Simulation summary

compound; space group; method; mean atomic volume [Å³ per atom]; experiment
ThS; Fm-3m; RPBE; 23.7; volume 22.93 Å³/atom (diffraction)
ThSi2; #191; vdW-DF3-opt2; 20.3; volume 19.35 Å³/atom (diffraction)